Simulation summary

According to PBEsol, sodium on the magnesium site (Na(Mg)) in magnesium metasilicate perovskite (1 out of 8) has a calculated widest gap in the density of states around EF of 5.698 eV and a calculated ε(lowest unoccupied) − ε(highest occupied) of 0.000 eV. When undoped MgSiO3 (enstatite, Pbca) is measured, the band gap is 8.8 eV (300 K, normal-incidence specular reflectance).
At the PBEsol level, As substituting for S (site 4 of 4) in weissbergite (TlSbS2) (space group P-1) (1 in 16) shows a lattice parameter along the a axis of 5.996 Å, a cell parameter along the b axis of 6.598 Å, a c-axis length of 11.67 Å, a mean shortest interatomic distance from the doping site of 2.684 Å and a change in average atomic volume of -0.548 %.
At the PBEsol level, tetragonal SnO2 (tin dioxide) (space group I4_1/amd, #141) shows a calculated band gap of 1.58 eV. In experiments on SnO2 (P42/mnm), the band gap is 3.59 eV.
At the HSE06 level, a neutral Se-on-Te antisite (next to 4 Zn) in BeZn3SeTe3 (space group Cm) (32-atom cell) shows a calculated widest gap in the density of states around EF of 1.891 eV and a calculated ε(lowest unoccupied) − ε(highest occupied) of 1.891 eV.
At the PBEsol level, a (11-20) slab of hexagonal Co1 Mo1 P2 (space group P6_3/mmc, #194) (8.2-Å-thick slab) shows a calculated band gap of 0.00 eV.
At the PBEsol level, Ca3Ag2F8 (space group P2/m) shows a volume per atom of 17.8 A^3/atom.
According to HSE06, a (100) slab of orthorhombic In1 Ni5 (space group Cmmm, #65) (7.3-Å-thick slab) (remark: doubtful) has a work function of 4.42 eV.
According to r²SCAN+SOC, a (100) slab of monoclinic LaYS3 (lanthanum yttrium sulfide) (space group P2_1/m, #11) (15.6-Å-thick slab) has an EA of 4.32 eV.
At the rev-vdW-DF2 level, gallium on the zinc site (Ga(Zn)) in triclinic Pb1 S4 Sn2 Zn1 (space group P1, #1) (1 out of 4) (remark: doubtful: it includes the strain energy of another functional's geometry) shows a substitutional energy of 0.68 eV.
At the PBEsol level, Mg substituting for V in V2GaC (space group P63/mmc) (1 in 16) shows a substitutional energy of 2.02 eV.
At the PET-OMat-S (machine-learned potential) level, the (100) surface of Sr3Al2Sn2 (space group Immm) (6.7 Å film) shows a surface energy σ of 0.72 J m-2.
At the PBEsol level, a (100) slab of tetragonal ordered In0.8Ga0.2P (space group I-4m2, #119) (4.1-Å-thick slab) shows a surface energy σ of 0.59 J m-2.
According to BEEF-vdW, a (010) slab of monoclinic Cd1 O3 Zn2 (space group Cc, #9) (10.1-Å-thick slab) has an EA of 4.97 eV.
At the PET-MAD-S 1.6 (machine-learned potential) level, Sc3AuIn2 (space group P4/mmm) shows a polycrystalline shear modulus in the Voigt-Reuss-Hill approximation of 31.33 GPa, a Young's modulus E in the Hill approximation of 81.45 GPa, a second-order elastic constant C11 of 97.93 GPa, a second-order elastic constant C12 of 40.21 GPa, a second-order elastic constant C13 of 61.32 GPa and a second-order elastic constant C33 of 91.55 GPa.
At the mTASK level, trigonal Na1 Rh1 S2 (space group P-3m1, #164) shows a harmonic average of the effective mass of holes over crystal directions of 1.246 m0.
According to LDA, trigonal C2 N3 Nb3 Ta2 (space group P3m1, #156) has a N(E) within ~0.4 eV of EF of 0.453 states/eV per atom.
At the r2SCAN level, tetragonal TiSiO4 (titanium orthosilicate) (space group P-42_1m, #113) shows a volume per atom of 9.1 A^3/atom.
At the MACE-MPA-0 (machine-learned potential) level, a (11-20) slab of trigonal ordered Ga0.25Al0.75As0.25Sb0.75 (space group P3m1, #156) (10.7-Å-thick slab) shows a surface energy σ of 0.45 J m-2.
According to PBEsol+DMFT, a (101) slab of tetragonal ordered CoIn0.2Al0.8 (space group P4/mmm, #123) (5.6-Å-thick slab) has a largest screened d-shell local moment in the paramagnetic phase of 1.408 μB and a largest instantaneous d-shell magnetic moment of 1.754 μB.
At the HISS level, orthorhombic Ge1 Ni5 (space group Cmmm, #65) (remark: doubtful: the cells may be in different spin or electronic states, so their differences needn't come from the stated change) shows a N(E) within ~0.2 eV of EF of 0.243 states/eV per atom, a spin polarisation in the vicinity of the Fermi level of -0.30 % and a maximum site-projected spin moment of 0.890 μB.
According to r²SCAN-L, Al2VO5 (space group Cmcm) has a net magnetization of 0.12 Bohr magnetons per atom.
At the optPBE-vdW level, platinum on the aluminum site (Pt(Al)) (site 1 of 3) in ZrGa2-type TiAl2 (1 out of 24) (remark: doubtful: it includes the strain energy of another functional's geometry) shows a substitutional energy of -1.35 eV.
According to PET-OMat-S (machine-learned potential), IrRuPt8Ni2Si8 (space group Pm) has a compression modulus of 196 GPa.
At the HSE06 level, lead on the indium site (Pb(In)) in tetragonal Au1 In1 Mg2 (space group P4/mmm, #123) (1 out of 8) (remark: doubtful: it includes the strain energy of another functional's geometry) shows a substitutional energy of 0.19 eV.